{"formula": "MnSO4", "sg": "Cmcm", "xc": "HSEsol", "spin moment per Mn atom [μ_B]": 4.21, "experimental value": "ordered moment = 4.8 μB (orthorhombic, for Mn, 4.2 K)"}
{"formula": "alpha-MnMoO4", "sg": "C2/m", "xc": "r²SCAN", "spin moment per Mn atom [μ_B]": 4.07}
{"formula": "MnGa4", "sg": "Im-3m", "xc": "r2SCAN0", "spin moment per Mn atom [μ_B]": 3.25, "experimental value": "ordered moment = 0.8 μB (for Mn, at 1.5 K, by neutron powder diffraction, on a polycrystal)"}
{"formula": "hexagonal NbMn2", "sg": "#194", "xc": "GGA-PBEsol", "spin moment per Mn atom [μ_B]": 0.00}
{"formula": "cubic perovskite TlMnCl3", "sg": "Pm-3m", "xc": "optB88-vdW", "spin moment per Mn atom [μ_B]": 4.22, "experimental value": "TlMnCl3 (phase not stated): ordered moment = 4.7 μB (for Mn, 4.2 K, neutron diffraction)"}
{"formula": "rhodochrosite (manganous carbonate)", "sg": "#167", "xc": "GGA-PBE", "spin moment per Mn atom [μ_B]": 4.21, "experimental value": "ordered moment = 5 μB (calcite, for Mn)"}
{"formula": "triclinic K2Mn(SO4)2·2H2O", "sg": "#2", "xc": "HSE", "spin moment per Mn atom [μ_B]": 4.30}
{"formula": "Heusler-type trimanganese silicide", "xc": "PBE+D3", "spin moment per Mn atom [μ_B]": 2.02, "experimental value": "ordered moment = 0.2 μB (Heusler type, for Mn, Mn II site, approximate)"}
{"formula": "tetragonal Mn3Ta2O8", "sg": "#88", "xc": "r2SCAN+rVV10", "spin moment per Mn atom [μ_B]": 4.20}
{"formula": "MnPSe3", "sg": "R-3", "xc": "GGA-PBEsol", "spin moment per Mn atom [μ_B]": 4.08, "experimental value": "ordered moment = 3.6 μB (for Mn, 1.5 K, neutron powder diffraction)"}
{"formula": "Heusler Ru2MnGa", "sg": "Fm-3m", "xc": "GGA-PBEsol", "spin moment per Mn atom [μ_B]": 2.46}
{"formula": "alpha-MnAs", "sg": "P63/mmc", "xc": "BEEF-vdW", "spin moment per Mn atom [μ_B]": 3.31, "spin moment per As atom [μ_B]": 0.14, "experimental value": "ordered moment = 3.5 μB (NiAs type, powder, for Mn, 130 K, magnetic form factor extrapolated to zero scattering vector, neutron diffraction), ordered moment = 0.23 μB (NiAs type, for As, antiparallel to Mn moment, ferromagnetic state, neutron diffraction)"}
{"formula": "orthorhombic bixbyite dimanganese trioxide", "xc": "HSEsol", "spin moment per Mn atom [μ_B]": 3.33, "experimental value": "ordered moment = 3.3 μB (for Mn, 2 K, neutron powder diffraction)"}
{"formula": "orthorhombic barium manganese tetrafluoride (BaMnF4)", "sg": "#36", "xc": "BLYP", "spin moment per Mn atom [μ_B]": 4.12, "experimental value": "ordered moment = 4.8 μB (for Mn, neutron diffraction)"}
{"formula": "galaxite (manganese(II) aluminate)", "xc": "vdW-DF-cx", "spin moment per Mn atom [μ_B]": 3.84, "experimental value": "ordered moment = 3.58 μB (spinel, for Mn, 4.2 K, tetrahedral site, inversion 0.042, not corrected for inversion, neutron diffraction)"}
{"formula": "Cu2MnAl Heusler alloy", "xc": "HSE06+D3", "spin moment per Mn atom [μ_B]": 4.04, "experimental value": "ordered moment = 3.7 μB (for Mn, 77 K, neutron diffraction)"}
{"formula": "blythite (Mn5Si3O12)", "xc": "HSEsol", "spin moment per Mn atom [μ_B]": 4.37}
{"formula": "CuAu-I-type platinum manganese", "xc": "vdW-DF3-opt2", "spin moment per Mn atom [μ_B]": 3.60, "experimental value": "ordered moment = 4.3 μB (for Mn, atomically ordered)"}
{"formula": "BiMn2O5", "sg": "Pbam", "xc": "GGA-PBEsol", "spin moment per Mn atom [μ_B]": 2.90}
{"formula": "ZnMn2O4", "sg": "I41/amd", "xc": "AM05", "spin moment per Mn atom [μ_B]": 3.04}
{"formula": "tetragonal Mn2B", "sg": "I4/mcm", "xc": "r²SCAN", "spin moment per Mn atom [μ_B]": 2.62, "spin moment per B atom [μ_B]": 0.01}
{"formula": "cubic perovskite potassium trifluoromanganate", "xc": "LAK", "spin moment per Mn atom [μ_B]": 4.21, "experimental value": "ordered moment = 5.1 μB (perovskite, for Mn, neutron diffraction)"}
{"formula": "cubic MnV2O4", "sg": "#227", "xc": "r²SCAN", "spin moment per Mn atom [μ_B]": 3.89, "experimental value": "ordered moment = 4.2 μB (for Mn, roughly, at 5 K, by neutron diffraction, on a powder)"}
{"formula": "h-lutetium manganite", "sg": "#185", "xc": "r2SCAN+D4", "spin moment per Mn atom [μ_B]": 3.16, "experimental value": "ordered moment = 3.7 μB (hexagonal, for Mn, 4.2 K)"}